Y6Al2C (space group Fm-3m) | DFT (LDA) (remark: doubtful: it includes the strain energy of another functional's geometry) | E_f: -0.33 eV atom⁻¹
α′-Ag3In, -1% uniaxial strain parallel to [111] | DFT-PBEsol (remark: doubtful: the k-mesh, or the interpolation on it, may be too coarse) | volume per atom: 17.7 Å³/atom; vs expt.: unstrained Ag3In (Pm-3m): volume = 17.79 Å³/atom (diffraction)
Ga2AlTe3 (space group #12), +1.2% uniaxial strain parallel to [010] | PET-OMat-S+D3(BJ) (machine-learned potential) (remark: without LO-TO splitting) | highest optical phonon frequency at Γ: 369 cm^-1
Ti4C3O (space group #65) | vdW-DF | volume per atom: 10.5 Å³/atom
Hf3ZrO8 (space group P1) | vdW-DF (remark: doubtful: it includes the strain energy of another functional's geometry) | E_f: -3.70 eV atom⁻¹
TbRu2B2 (space group #139), -1.5% uniaxial strain parallel to [110] | DFT-HSE06 | calculated Eg: 0.00 eV
Ba2Zn2SiSn (space group #187) | PET-MAD-S 1.6 (machine-learned potential) | lowest optical-branch frequency at the BZ center (negative for an imaginary mode): 63.37 cm^-1
CsHF (space group C2/m), +0.75% uniaxial strain along [100] | DFT-PBEsol | longest center-to-vertex distance in the H coordination polyhedron: 0.773 Å | strain averaged over the two transverse directions: -0.137 %
SnGeS2 (space group #6) | PBEsol on HSE06 bands+SOC | electron mobility averaged over all directions at 300 K: 156.6 cm²/Vs | hole mobility at 300 K averaged over x, y and z: 167.2 cm²/Vs
PbB2GeO6 (space group #148), in the CaB2GeO6 lattice | DFT-r2SCAN (remark: without LO-TO splitting) | highest optical phonon frequency at Γ: 1323 cm^-1
LaRh2Li4 (space group I4/mmm) | r2SCAN+SOC | E_f: -0.07 eV atom⁻¹
Ag2GaBSSe3 (space group #1) | r2SCAN+D3(BJ)-ATM | volume per atom: 20.7 Å³/atom